We ran HSE06 on Al<sub>3</sub>Ta<sub>3</sub>N<sub>8</sub> in Pm, #6 (keeping the Al<sub>3</sub>V<sub>3</sub>N<sub>8</sub> lattice) and found that its computed smallest direct gap is 2.866 eV.
When ReMoO<sub>6</sub> in P4/mmm, #123 (+2% isotropic strain within the (001) plane) is calculated with PET-MAD-S 1.6 (machine-learned potential), the energy relative to the unstrained structure is 19.65 meV per atom and the average of the two in-plane principal stresses (tension taken as positive) is 11.22 GPa.
We ran PET-OMat-S (machine-learned potential) on GeC in Pm, #6 (+0.5% uniaxial deformation along [100]) and found that its cell volume per atom is 12.7 Å³/atom.
When Pr2CuO4 in I4/mmm is calculated with CHGNet 0.3.0 (machine-learned potential), the cell volume per atom is 14.3 Å³/atom. In experiments on Pr2CuO4 (I4/mmm), the volume is 13.69 Å³/atom (diffraction).
When Ti<sub>2</sub>PtAu in P4/mmm, #123 is calculated with PET-OMat-S (machine-learned potential) (remark: without LO-TO splitting), the top zone-centre optical mode is 259 cm⁻¹.
When MoReTe<sub>4</sub> in P-6m2, #187 (pressure: 4 GPa) is calculated with optB88-vdW, the N(E) within ~0.2 eV of E<sub>F</sub> is 0.640 states/eV per atom.
When Ga<sub>3</sub>N<sub>2</sub>Sb in P3m1, #156 (+1.5% isotropic strain within the (0001) plane) is calculated with LDA, the computed electronic band gap is 0.00 eV.
We ran PBE on CLYC (Cs<sub>2</sub>LiYCl<sub>6</sub>) (-0.5% isotropic strain within the (110) plane) and found that its crystal density is 3.212 g/cm3, its mean distance to the closest neighbouring atom is 2.860 Å, its shortest center-to-vertex distance in the Y coordination polyhedron is 2.644 Å, its longest Y bond length in the first coordination shell is 2.645 Å and its relative change in the (110) interplanar spacing is 0.369 %. In the lab, unstrained Cs2LiYCl6 (Fm-3m) shows a density of 3.31 g/cm³.